First-principles data

* rock salt indium monoantimonide [#225]: PBEsol bulk modulus 57 GPa; vs observed: InSb (phase not stated): bulk modulus = 47.9 GPa (77.6 K, from single-crystal elastic constants)
* InBN₂ [#115], -3% biaxial strain parallel to (001): HSE06@PBE theoretical minimum direct band gap 1.876 eV
* hexagonal close-packed lutecium: PBEsol (remark: without LO-TO splitting) highest Γ-point phonon frequency 127 cm⁻¹
* O1-lithium titanium disulfide: RPBE density of electronic states g(E) within roughly 0.2 eV on either side of the Fermi level 0.568 states/eV per atom, average Fermi velocity 3.364 10⁵ m/s
* NaZnF3 [Pm-3m]: PBEsol (remark: without LO-TO splitting) highest Γ-point phonon frequency 471 cm⁻¹
* CoOs₃Al₄ [#229]: PET-OMAD-S (machine-learned potential) polycrystalline transverse sound velocity 3.087 km s⁻¹, elastic Debye temperature θD 435.9 K
* antifluorite Li2Se [Fm-3m]: PBEsol second-order elastic constant C44 28.35 GPa, Voigt-Reuss-Hill Poisson ratio ν_VRH 0.195, longitudinal sound speed in the polycrystalline material 4.921 km s⁻¹, polycrystalline transverse sound velocity 3.029 km s⁻¹, elastic Debye temperature θD 383.0 K
* 2H-LiNbS2 [P63/mmc], at 3 GPa: PBE0@PBE theoretical minimum direct band gap 2.788 eV
* ordered In₀.₂₅Ga₀.₂₅Al₀.₅N [#82]: r²SCAN average electron effective mass 0.23 m₀
* Hg4SeS3 [P-43m]: HSE06 (remark: doubtful: it includes the strain energy of another functional's geometry) E_mix (ref. HgS and HgSe, both F4̄3m) 4.831 meV per atom
* HfNb₂CN₂ [#164]: PW91 V/N 11.3 A^3/atom
* CaCN₂ (calcium carbodiimide) [#166], +1.5% biaxial strain parallel to (0001): PET-MAD-S 1.6 (machine-learned potential) (remark: without LO-TO splitting) highest Γ-point phonon frequency 1989 cm⁻¹; vs observed: unstrained CaCN2 (R-3m): highest zone-centre phonon = 2031 cm⁻¹ (powder, IR absorption)
* cristobalite-type boron orthophosphate [#82], at 4.5 gigapascals: PBEsol a 4.228 Å, c-axis lattice parameter 6.649 Å, ρ 2.956 g/cm3, average nearest-neighbor distance ⟨dNN⟩ 1.472 Å, shortest bond length from P to its first coordination sphere 1.535 Å, longest P bond length in the first coordination shell 1.535 Å; vs observed: BPO4 (I-4) at ambient pressure: a = 4.33 Å (powder, X-ray diffraction); BPO4 (tetragonal, I-4): density = 2.804 g/cm³ (X-ray density, grown by chemical transport)
* Ti₂Ag [#139], +1.5% biaxial strain parallel to (001): PBEsol ε⊥ (normal to the (001) plane) -2.265 %
* beta1-trinickel silicide, uniaxial strain ∥ [110]: -0.8%: PBEsol V/N 10.3 A^3/atom
* NaCl-type zinc monoselenide: TPSS (remark: doubtful: it includes the strain energy of another functional's geometry) energy relative to zinc blende 244.8 meV per atom
* W3Ni [Pm-3m]: PBEsol bulk modulus 294 GPa
* InAl₂As₃ [#119]: PBEsol lowest Γ-point phonon frequency excluding acoustic modes (imaginary reported as negative) 61.32 cm⁻¹, mean phonon thermal conductivity κph at a temperature of 300 K 18.41 W m-1 K-1, basal-plane (⊥ c) lattice thermal conductivity at room temperature 21.47 W m-1 K-1, average κL at room temperature (isotopically pure) 18.43 W m-1 K-1
* GaSb (gallium(III) antimonide): PBEsol on HSE06 bands + spin-orbit coupling μn (directional avg., T = 300 K) 36250 cm²/(V s), μh (300 K, directional average) 922.6 cm²/(V s); vs observed: electron mobility = 0.5 m²/(V s) (300 K, pure), hole mobility = 1000 cm²/(V s) (zincblende, 300 K)
* anatase (titanium(IV) oxide): GFN1-xTB (tight binding) theoretical bandgap 1.72 eV; vs observed: band gap = 3.25 eV (anatase)
* ZrPtGe [#216]: PW91 bulk modulus 144 GPa
* GaP (gallium monophosphide), -2% biaxial strain parallel to (111): PBEsol V/N 19.5 A^3/atom; vs observed: unstrained GaP (F-43m): volume = 20.24 Å³/atom (diffraction)
* CaSn2Sb2 [P-3m1]: r²SCAN formation energy from the elements -0.24 eV per atom
* TaIrCo₂ [#123]: SevenNet-l3i5 (machine-learned potential) (remark: without LO-TO splitting) highest Γ-point phonon frequency 211 cm⁻¹